Computed values

compound  space group  case  method  remark  result  experiment
Ga₃Cu₂  P-3m1  +2.25% uniaxial strain along [0001]  r2SCAN+D3(BJ)  -  DOS within ~0.2 eV of E_F 0.337 states/eV per atom  -
InYF₆  Fm-3m  -  DFT-PBEsol  -  static k value 5.9  -
hexagonal SnFe₃  -  -1.2% biaxial strain in the (0001) plane  DFT-HSE06  -  DOS within ~0.2 eV of E_F 0.324 states/eV per atom; spin polarisation near the Fermi level -24.39 %; maximum site-projected spin moment 3.047 Bohr magnetons; E_strain 1.162 meV atom⁻¹; half-trace of the in-plane stress tensor (compression negative) -1.207 GPa  unstrained SnFe3 (P63/mmc): ordered moment 2.27 μB (single crystal, for Fe, 2 K, SQUID saturation magnetisation per Fe)
Co2Pt2Al  C2/m  -  LDA (VWN)  -  DOS within ~0.2 eV of E_F 0.977 states/eV per atom; spin polarisation near the Fermi level -49.18 %; maximum site-projected spin moment 1.438 Bohr magnetons  -
Al₃Nb₂  Fdd2  -  DFT-r2SCAN  -  λ 0.588; electron mean free path (EMFP) at 300 K 2.877 nm  -
CuCrTe₄  P2/m  -  DFT-HSE06  -  average volume per atom 27.0 Å³/atom  -
normal spinel SnZn₂O₄  -  -  PBEsol+U+SOC  -  average volume per atom 11.5 Å³/atom  -
AlMoTaTi  F-43m  -  DFT (LDA)  -  calculated band gap E_g 0.00 eV  -
In₃Co₃Ir₃Hf₂Lu  Imm2  -  PET-OMat-S (machine-learned potential)  not the ground state  modulus of rigidity (Hill average) 58.21 GPa; polycrystalline Young's modulus (Hill) 155.3 GPa; largest normal-mode wavenumber at the simulation cell's Brillouin-zone center 196.5 1/cm; energy relative to the composition-weighted average of LuIrCoIn and HfIrCoIn in their F-43m forms -11.26 meV atom⁻¹; Poisson's ratio (Voigt–Reuss–Hill average) 0.334; longitudinal sound velocity v_l (polycrystalline) 4.151 km/s  -
SrMg2Bi2  I4/mmm  -1% biaxial strain in the (001) plane  QSGW  -  calculated direct band gap 0.800 eV  -
Ag₂Sr₂AsPO₈  Amm2  -  DFT-PBEsol  -  reciprocal of the direction-averaged inverse hole effective mass 1.851 m_0; modulus of rigidity (Hill average) 23.81 GPa; polycrystalline Young's modulus (Hill) 65.59 GPa; largest normal-mode wavenumber at the simulation cell's Brillouin-zone center 984.1 1/cm; energy relative to the composition-weighted average of SrAgAsO₄ and SrAgPO₄ in their Cmcm forms 3.371 meV atom⁻¹; Poisson's ratio (Voigt–Reuss–Hill average) 0.377  -
YLuO2H2  P-4m2  -  DFT-PBEsol  -  calculated band gap E_g 3.32 eV  -
BeMgCsCl₅  P1  -  PET-OMat-S (machine-learned potential)  -  average volume per atom 31.4 Å³/atom  -
Ti₃Se₅Te  P3m1  -  r2SCAN+D3(BJ)  -  min. optical phonon freq. at Γ (imag. as negative) 23.19 1/cm  -
Au₂RbCsF₈  Imm2  -  BEEF-vdW  -  ΔE_f -1.89 eV per atom  -
SiGe₉  I-4m2  +1.6% uniaxial strain along [110]  DFT-HSE06  -  calculated band gap E_g 0.80 eV  -